First-principles data

Formula, Symmetry, System, Theory, Remark, Result, measured
monoclinic AsNS2F6, C2/m, -, HSE06+D3, doubtful: two programs disagree under rev-vdW-DF2, b-axis lattice constant 6.584 Å; d_min(As–first shell) 1.738 Å; maximum first-shell As–neighbour separation r_max 1.745 Å, "a = 9.554, b = 6.597, c = 5.302 Å (single crystal, 293 K, single-crystal X-ray diffraction, on the paper's own axes)"
triclinic C14H14N4O6, P-1, +3% axial strain in the [100] direction, r²SCAN+D3(BJ), -, b-axis lattice constant 7.303 Å; c-axis length 12.35 Å; mass per unit volume 1.663 g/cc; average nearest-neighbor distance 1.135 Å; d_min(O–first shell) 1.239 Å; maximum first-shell O–neighbour separation r_max 1.269 Å, "C14H14N4O6 (P-1): a = 3.671, b = 7.603, c = 12.478 Å (single crystal, 100 K, single-crystal X-ray diffraction, on the paper's own axes)"
orthorhombic In2Te, Fmm2, -, r2SCAN meta-GGA, doubtful, b-axis lattice constant 12.17 Å; c-axis length 7.147 Å; maximum first-shell In–neighbour separation r_max 3.201 Å, -
Pb4Sn3S6Se, Cm, -, HSE06 hybrid DFT, -, b-axis lattice constant 4.189 Å; mass per unit volume 6.543 g/cc; average nearest-neighbor distance 2.799 Å; conventional unit cell angle β 96.78 degrees, -
C6H9N3S2, P21, -, rVV10, doubtful, b-axis lattice constant 7.413 Å, -
ScPtAuCu, Pmmm, +1.5% biaxial strain in the (001) plane, r2SCAN meta-GGA, -, b-axis lattice constant 4.009 Å; mass per unit volume 12.92 g/cc; average nearest-neighbor distance 2.816 Å; d_min(Cu–first shell) 2.816 Å; maximum first-shell Cu–neighbour separation r_max 2.851 Å; ε_⊥ (normal to the (001) plane) -2.227 %, -
Fe5CoNi, Cm, -4.5% biaxial strain in the (100) plane, r2SCAN meta-GGA, -, b-axis lattice constant 2.714 Å; c-axis length 6.058 Å; mass per unit volume 8.431 g/cc; average nearest-neighbor distance 2.397 Å; d_min(Ni–first shell) 2.408 Å; ε_⊥ (normal to the (100) plane) 6.343 %, -
orthorhombic Na3LiSe4, Amm2, -, HSE06 hybrid DFT, doubtful: two programs disagree under PBEsol, b-axis lattice constant 9.861 Å; c-axis length 9.190 Å, -
triclinic C3H6N10O3, P1, at 8 GPa, r²SCAN+D3(BJ), -, b-axis lattice constant 6.586 Å; c-axis length 6.885 Å; mass per unit volume 2.311 g/cc; average nearest-neighbor distance 1.184 Å; d_min(O–first shell) 0.994 Å; relative change in volume ΔV/V_0 -18.44 %, "C3H6N10O3 (P1): a = 3.994, b = 6.999, c = 7.979 Å (single crystal, 296 K, single-crystal XRD, on the paper's own axes)"
triclinic C5H3ClN2O2, P1, -, r²SCAN+D3(BJ), -, b-axis lattice constant 5.804 Å; c-axis length 6.999 Å; mass per unit volume 1.802 g/cc; average nearest-neighbor distance 1.226 Å; d_min(N–first shell) 1.225 Å; maximum first-shell N–neighbour separation r_max 1.330 Å, "a = 3.76, b = 5.864, c = 7.019 Å (single crystal, 100 K, single-crystal X-ray diffraction, on the paper's own axes)"
TlH2N, P21/m, +1% biaxial strain in the (001) plane, r²SCAN+rVV10, -, b-axis lattice constant 3.527 Å; average nearest-neighbor distance 1.379 Å; d_min(N–first shell) 1.025 Å; maximum first-shell N–neighbour separation r_max 1.025 Å, -
C8H6N2O2Se4, P-1, -, r²SCAN+D3(BJ), doubtful, b-axis lattice constant 6.009 Å, -
epsilon-Bi2O3, Pccn, -, r2SCAN meta-GGA, -, b-axis lattice constant 12.69 Å; c-axis length 5.603 Å; mass per unit volume 8.557 g/cc; average nearest-neighbor distance 2.118 Å; d_min(Bi–first shell) 2.099 Å; maximum first-shell Bi–neighbour separation r_max 2.558 Å, "a = 4.955, b = 12.73, c = 5.585 Å (293 K, diffraction, on the paper's own axes); Bi2O3 (α, P21/c): density = 9.4 g/cm³ (X-ray density)"
orthorhombic Ni5In3, Cmmm, +1.6% isotropic strain within the (010) plane, r2SCAN meta-GGA, -, b-axis lattice constant 7.852 Å; c-axis length 4.050 Å; mass per unit volume 9.397 g/cc; average nearest-neighbor distance 2.602 Å; d_min(Ni–first shell) 2.572 Å; maximum first-shell Ni–neighbour separation r_max 2.824 Å, -
monoclinic BaSrO4, C2/m, at 16 GPa, DFT (PBEsol), -, b-axis lattice constant 4.957 Å; c-axis length 4.957 Å; mass per unit volume 6.141 g/cc; average nearest-neighbor distance 1.792 Å; d_min(Ba–first shell) 2.450 Å; maximum first-shell Ba–neighbour separation r_max 2.585 Å, -
orthorhombic SnO, Pmn21, -0.5% isotropic strain within the (100) plane, r²SCAN+D3(BJ), doubtful, b-axis lattice constant 5.713 Å; c-axis length 4.025 Å, -
monoclinic C28H22O2S4, P21/c, at 2 GPa, r²SCAN+D3(BJ), doubtful: two programs disagree under rVV10, b-axis lattice constant 5.194 Å, "C28H22O2S4 (P21/c): a = 10.771, b = 5.514, c = 20.877 Å (single crystal, 293 K, single-crystal X-ray diffraction, on the paper's own axes)"
triclinic C10H18Br2N4S2Sn, P-1, +1.2% axial strain in the [010] direction, r²SCAN+D3(BJ), -, b-axis lattice constant 7.339 Å; average nearest-neighbor distance 1.216 Å, "C10H18Br2N4S2Sn (P-1): a = 8.641, b = 7.236, c = 7.337 Å (293 K, X-ray diffraction, on the paper's own axes)"
monoclinic Li2Au2SeS, C2/m, -, HSE06 hybrid DFT, doubtful: two programs disagree under PBEsol, b-axis lattice constant 4.626 Å; c-axis length 11.70 Å, -
monoclinic C2H9N4O4As, Cc, at 1.5 GPa, r²SCAN+D3(BJ), doubtful: two programs disagree under rVV10, b-axis lattice constant 6.502 Å; c-axis length 15.88 Å; relative change in volume ΔV/V_0 -6.846 %, -
monoclinic Au2HgSiS3Se, Cm, -, DFT (PBEsol), doubtful, b-axis lattice constant 7.751 Å; c-axis length 6.857 Å; average distance from the Au site to its 4 nearest neighbors 2.639 Å, -
orthorhombic SrLi4P2, Cmmm, -, r²SCAN+D3(BJ), doubtful, b-axis lattice constant 14.87 Å, -
orthorhombic AgC2N3, Cmcm, -1% axial strain in the [001] direction, r2SCAN meta-GGA, -, b-axis lattice constant 6.088 Å; c-axis length 15.94 Å; mass per unit volume 3.362 g/cc; average nearest-neighbor distance 1.334 Å; d_min(Ag–first shell) 2.055 Å; maximum first-shell Ag–neighbour separation r_max 2.055 Å, -
triclinic C6H16Cu2N2O12, P-1, at 1 GPa, r²SCAN+D3(BJ), -, b-axis lattice constant 7.171 Å; mass per unit volume 2.248 g/cc; average nearest-neighbor distance 1.137 Å; d_min(O–first shell) 0.975 Å; maximum first-shell O–neighbour separation r_max 1.281 Å, -